Li2MgZrSe4 [P2/m] by WC -> theoretical band gap 0.5 eV
NbPt [Pmma], ε = +1.6% along [001], all other strain components zero by DFT-HSE06 -> theoretical band gap 0.0 eV; vs experiment: unstrained NbPt (phase not stated): band gap 0 eV (a metal, no gap)
Sc3Ni2Zn [P4/mmm], biaxially strained by -2.4% in the (100) plane by DFT-r2SCAN -> theoretical band gap 0.0 eV
Ga2AlPSb2 [Imm2] by RS-DDH -> theoretical band gap 0.7 eV
SrFe2O6 [P-31m], on the lattice of SrRu2O6 by DFT-PBEsol -> theoretical band gap 0.1 eV
Cu2ScAlCl8 [C2] by evGW0@PBEsol -> theoretical band gap 5.3 eV
Cd2STe [Pmn21], under 1.5 GPa pressure by DFT-HSE06 -> theoretical band gap 1.3 eV
PbGe [Imm2] by DFT-HSE06 -> theoretical band gap 0.0 eV
Y6NbO12 [R-3] by optB88-vdW -> theoretical band gap 0.0 eV
PbHfSe3 [P-1] by AM05 -> theoretical band gap 0.3 eV
CsSbN [C2/m] by revTPSS -> theoretical band gap 0.0 eV
Sn3GeO8 [P-4m2], biaxially strained by -2% in the (110) plane by r2SCAN+D3(BJ)-ATM -> theoretical band gap 1.9 eV
NaY2AgSe4 [P2/m] by DD-r2SCANH -> theoretical band gap 2.9 eV
MgVSi [P4/nmm], under 4 GPa pressure by DFT-HSE06 -> theoretical band gap 0.0 eV
InAl5N4As2 [R3], (0001) in-plane biaxial strain of +2.4%, no out-of-plane cell relaxation by GW (G₀W₀@r2SCAN) -> theoretical band gap 1.9 eV
Ba2Rh [P63mc] by DFT-HSE06 -> theoretical band gap 0.0 eV
YGa2 [Cmcm] by DFT-HSE06 -> theoretical band gap 0.0 eV; vs experiment: YGa2 (C32, P6/mmm): band gap 0 eV (a metal, no gap)
Pb4ZnS5 [I-4m2] by DFT-PBEsol -> theoretical band gap 0.3 eV
Ag2ScBO4 [I-4] by DFT-HSE06 -> theoretical band gap 2.4 eV
boron phosphide (BP) [P-6m2], uniaxially strained by -2% along [1-100] by GW (G₀W₀@HSE06) -> theoretical band gap 1.2 eV; vs experiment: unstrained BP (F-43m): band gap 2.0 eV (300 K)
Cu2Ga2SeTe3 [C2] by DD-r2SCANH -> theoretical band gap 1.2 eV
Pt2ZrTiS4Se4 [C2/m], lattice fixed to that of Hf2ZrTiS4Se4 by optB88-vdW (remark: doubtful: the gap is so narrow that the bands may be crossed or inverted) -> theoretical band gap 0.0 eV
Al2Se3 [Cm] by DFT (LDA) -> theoretical band gap 1.3 eV; vs experiment: Al2Se3 (wurtzite, P63mc): band gap 3.1 eV (298 K)
Al3PAs2 [P3m1] by GW (G₀W₀@r2SCAN) -> theoretical band gap 2.4 eV